Computed values

HfTaB2 in Amm2 | GGA-PBEsol | cell volume per atom: 11.8 Å³ per atom
zinc blende magnesium telluride | GGA-PBEsol | cell volume per atom: 33.4 Å³ per atom; vs measured: MgTe (P63mc): volume = 33.00 Å³/atom (diffraction)
Cs2Al2P2S in C2/m, +2% biaxial strain in the (001) plane | r²SCAN | cell volume per atom: 28.7 Å³ per atom
TiNbAl4 in F-43m | OFR2 | cell volume per atom: 15.6 Å³ per atom